DFT results

When In<sub>6</sub>PAs<sub>5</sub> (space group P3m1, no. 156) is calculated with r2SCAN, the calculated smallest valence-to-conduction band gap at the same k-point is 0.246 eV. When scandium indium nitride (ScInN<sub>2</sub>) (space group Pmmn, no. 59) is calculated with PBEsol, the softest optical mode frequency at q = 0 (negative if unstable) is 112.6 cm-1, the average high-frequency dielectric constant is 9.285, the average κ<sub>L</sub> at 300 K is 11.61 W m-1 K-1, the orientation-averaged phonon thermal conductivity at 300 K for isotopically pure material is 11.62 W m-1 K-1 and the direction-averaged n(0) is 3.047. In experiments on CsPbBr3 (Pnma), the volume is 39.66 Å³/atom (293 K, diffraction). We ran LDA on cesium lead bromide (CsPbBr<sub>3</sub>) (space group R-3c, no. 167) and found that its cell volume per atom is 37 Å3/atom. When CoCu<sub>5</sub> intermetallic (space group P4/mmm, no. 123) (+1.5% uniaxial strain along [001]) is calculated with TASK (remark: doubtful: the run may have ended in a false, metastable or unconverged electronic or spin state), the net spin moment is 0.3 μ_B/atom. We ran r2SCAN on Li<sub>2</sub>Ga<sub>2</sub>Se<sub>3</sub>Te (space group C2, no. 5) (+2% biaxial strain in the (010) plane, other dimensions held) and found that its mean nearest-neighbour (NN) spacing is 2.501 Å, its shortest center-to-vertex distance in the Li coordination polyhedron is 2.587 Å and its maximum first-shell bond length around lithium is 2.790 Å. We ran rSCAN on MnGa<sub>4</sub> intermetallic (space group Im-3m, no. 229) (at 8 GPa) and found that its net spin moment is 0.0 μ_B/atom. When FeRh<sub>2</sub>In intermetallic (space group Fm-3m, no. 225) is calculated with r2SCAN, the near-Fermi-level density of states (DOS, window half-width ≈ 0.2 eV) is 0.912 states/eV per atom, the average electron speed at the Fermi level is 2.081 10⁵ m/s, the spin polarisation of the electronic states near the Fermi level is -62.21 % and the maximum spin magnetic moment on a single atom is 3.499 μ_B. We ran GFN1-xTB (tight binding) on BeCu2Br4 (space group I-42m) (remark: without LO-TO splitting) and found that its highest Γ-point phonon frequency is 520 cm-1. When AlSiCN (space group P3m1, no. 156) (at 2 GPa) is calculated with PBEsol, the softest optical mode frequency at q = 0 (negative if unstable) is 242.1 cm-1, the average κ<sub>L</sub> at 300 K is 305.3 W m-1 K-1, the basal-plane (⊥ c) lattice thermal conductivity at T = 300 K is 340.4 W m-1 K-1, the lattice thermal conductivity parallel to c (300 K) is 235.2 W m-1 K-1 and the orientation-averaged phonon thermal conductivity at 300 K for isotopically pure material is 315.3 W m-1 K-1. We ran PBEsol on Ru<sub>3</sub>Zn intermetallic (space group P-6m2, no. 187) and found that its ΔH<sub>f</sub> is 0.0 eV/atom. We ran HSE06 on potassium thallium barium bromide (KTlBa<sub>2</sub>Br<sub>6</sub>) (space group R3, no. 146) and found that its calculated bandgap is 5.2 eV. When CaB<sub>2</sub>SiO<sub>6</sub> (space group R-3, no. 148) is calculated with r2SCAN, the softest optical mode frequency at q = 0 (negative if unstable) is 195.0 cm-1. We ran r2SCAN on In2GaAlN4 (space group P-42m) and found that its a-axis lattice constant is 4.691 Å, its unit cell dimension c is 4.762 Å, its D<sub>calc</sub> is 6.059 g cm⁻³, its mean nearest-neighbour (NN) spacing is 1.980 Å, its shortest center-to-vertex distance in the Al coordination polyhedron is 1.914 Å and its maximum first-shell bond length around aluminum is 1.914 Å. When strontium palladium germanide (SrPdGe<sub>3</sub>) (space group I4mm, no. 107) is calculated with PBEsol, the phonon resistivity ρ<sub>ph</sub> perpendicular to c at T = 300 K is 15.97 μΩ·cm, the c-axis electron-phonon resistivity at 300 K is 29.04 μΩ·cm, the dimensionless electron–phonon coupling λ<sub>el</sub>-ph is 0.446 and the electronic mean free path ℓ at 300 K is 8.511 nm. When rubidium lithium cadmium oxide (RbLiCdO<sub>2</sub>) (space group C2/m, no. 12) (+3% biaxial strain in the (001) plane) is calculated with MACE-MPA-0 (machine-learned potential), the cell volume per atom is 18 Å3/atom. We ran PBEsol on A15 V3Au (space group Pm-3n) (+0.8% biaxial strain in the (110) plane) (remark: without LO-TO splitting) and found that its highest Γ-point phonon frequency is 238 cm-1.